DFT results

Task: estimate the PBEsol result for ordered Hf0.5Zr0.5Mn2 [F-43m] (-0.5% uniaxial strain parallel to [110]).
Answer: magnetic moment 0.45 μ_B/atom

Task: estimate the PBEsol result for LiScAlBiO6 [R3] (-1.5% uniaxial strain parallel to [1-100]) (remark: without LO-TO splitting).
Answer: highest optical phonon frequency at Γ 674 cm^-1

Task: estimate the PBEsol result for LaCdSi [P63/mmc].
Answer: ρ_calc 6.426 g/cm^3, average nearest-neighbor distance 2.810 Å, lattice parameter a 4.421 Å, lattice constant c 8.532 Å and mean distance between the cadmium site and the 3 closest atoms 2.552 Å

Q: What does GFN1-xTB (tight binding) give for ordered Si0.5Sn0.5 [C2/c]?
A: The ω_max(Γ) of the simulation cell is 516.0 cm^-1.

Q: What does r2SCAN give for BaScAuTe3 [P21/m]?
A: The average volume per atom is 31.4 Å³/atom.

Q: What does r²SCAN+D3(BJ)-ATM give for BaCaPdO4 [P2/m]?
A: The heat of formation is -2.00 eV per atom.

Q: What does PBEsol give for Cd2InPN4 [Pmn21]?
A: The theoretical smallest valence-to-conduction band gap at the same k-point is 0.292 eV.

Task: estimate the HSE06 result for LaY2LuO6 [P3m1] ((0001) plane strained biaxially by -1.5%).
Answer: theoretical smallest valence-to-conduction band gap at the same k-point 5.836 eV, strain energy 5.711 meV per atom and mean in-plane stress σ∥ (positive = tensile) -4.429 GPa

Q: What does r2SCAN give for B2 InPd?
A: The compression modulus is 134 GPa.

Task: estimate the SevenNet-l3i5 (machine-learned potential) result for Nb4B2SnP [P-6m2].
Answer: lowest q = 0 optical phonon frequency ν_opt (minus sign if imaginary) 76.84 cm^-1

Q: What does r2SCAN give for Cu2CdGeSSe3 [Cm] (at 2 gigapascals) (remark: without LO-TO splitting)?
A: The highest optical phonon frequency at Γ is 353 cm^-1.

Task: estimate the PET-OMat-S (machine-learned potential) result for InGa2Al2As5 [I-4m2].
Answer: lowest q = 0 optical phonon frequency ν_opt (minus sign if imaginary) 48.71 cm^-1, κl,avg (300 K) 16.29 W m-1 K-1, basal-plane (⊥ c) lattice thermal conductivity at T = 300 K 19.63 W m-1 K-1 and average κL at 300 K (isotopically pure) 16.39 W m-1 K-1

Q: What does r2SCAN give for chalcopyrite copper gallium telluride [I-42d]?
A: The average volume per atom is 27.3 Å³/atom.

Task: estimate the MS2 result for Heusler LiRhGa2.
Answer: theoretical VBM–CBM gap 0.00 eV
In the lab, it shows a band gap of 0 eV (a metal, no gap).

Q: What does r2SCAN give for ordered Si0.5Ge0.5 [Imm2] ((001) plane strained biaxially by -0.8%)?
A: The longest Ge bond length in the first coordination shell is 2.475 Å and the strain perpendicular to the (001) plane is 0.544 %.

Q: What does PBEsol give for RbKO [P42/mmc]?
A: The mh* (harmonic average over directions) is 2.907 m0, the Voigt–Reuss–Hill shear modulus is 10.03 GPa, the Hill Young's modulus EH is 26.96 GPa, the C11 is 43.63 GPa and the C12 is 31.36 GPa.

Q: What does B1WC give for ordered MgS0.2Se0.8 [Immm] (+2.4% uniaxial strain parallel to [010])?
A: The theoretical smallest valence-to-conduction band gap at the same k-point is 2.906 eV.

Q: What does r2SCAN give for Pb6SSe3Te2 [Pmm2]?
A: The average volume per atom is 30.8 Å³/atom.

Q: What does MACE-MPA-0 (machine-learned potential) give for LiAg3O2 [Pn-3m]?
A: The average volume per atom is 15.0 Å³/atom.
Experiment gives LiAg3O2 (Ibam) a volume of 14.10 Å³/atom (diffraction).

Q: What does PBEsol give for AgAlSnTe4 [I-4]?
A: The average electron effective mass is 0.32 m0.

Task: estimate the PET-OMAD-S (machine-learned potential) result for Ge7S5Se2 [R-3m].
Answer: lowest q = 0 optical phonon frequency ν_opt (minus sign if imaginary) -88.99 cm^-1

Task: estimate the MN15-L result for KRbS [P63/mmc].
Answer: average electron effective mass 0.37 m0

Task: estimate the vdW-DF-cx result for HgCrF6 [R-3].
Answer: DOS within ~0.2 eV of EF 0.806 states/eV per atom, near-EF spin polarization 100 % and largest on-site spin moment 1.814 Bohr magnetons

Task: estimate the HSE06 result for Sr2LaTaO6 [C2/m].
Answer: heat of formation -3.22 eV per atom